We ran HSE06 on rhombohedral MgHg3ZnTe5 (R3m, #160) (under uniaxial strain of +2.4% in the [11-20] direction) and found that its calculated min. direct gap is 0.460 eV.

We ran r2SCAN on orthorhombic MgZr3 (Pmm2, #25) and found that its unit cell dimension a is 3.124 Å, its b lattice parameter is 5.256 Å, its lattice constant c is 5.588 Å, its ρ_calc is 5.392 g/cm^3 and its avg. NN distance r_NN is 3.124 Å.

We ran rVV10 on beta-HfNBr (R-3m) and found that its largest normal-mode wavenumber at the simulation cell's Brillouin-zone center is 679.1 cm-1.

When cubic Li3Au (Fm-3m, #225) is calculated with HSE06 (remark: doubtful: it includes the strain energy of another functional's geometry), the E_f is -0.37 eV/atom.

We ran SevenNet-l3i5 (machine-learned potential) on cubic LuAl (Pm-3m, #221) and found that its E_f is -0.40 eV/atom.

We ran PET-OMat-S+D3(BJ) (machine-learned potential) on monoclinic AgZnAlTe3 (Cm, #8) and found that its modulus of rigidity (Hill average) is 16.05 GPa, its polycrystalline Young's modulus (Hill) is 43.30 GPa, its ν_VRH is 0.349, its v_L (polycrystal) is 3.558 km s⁻¹, its v_t (polycrystal) is 1.713 km s⁻¹ and its θ_D^el is 185.5 K.

When orthorhombic Nb3CuAu2Zn6 (Cmmm, #65) is calculated with HISS+SOC, the calculated energy gap is 0.00 eV.

Experiment gives unstrained PbO2 (P42/mnm) a highest zone-centre phonon of 653 cm⁻¹ (Raman). When α-lead(IV) oxide (under uniaxial strain of +0.5% in the [100] direction) is calculated with PBEsol (remark: without LO-TO splitting), the ω_max(Γ) is 596 cm-1.